Simulation summary

[DFT-PBE] Na2SbNbO6 (P4/mmm): V/N = 12.4 Å3/atom
[r2SCAN+rVV10] rhombohedral dimolybdenum nitride (Mo2N) (R-3m): V/N = 11.9 Å3/atom; vs expt.: Mo2N (I41/amd): volume = 11.76 Å³/atom (diffraction)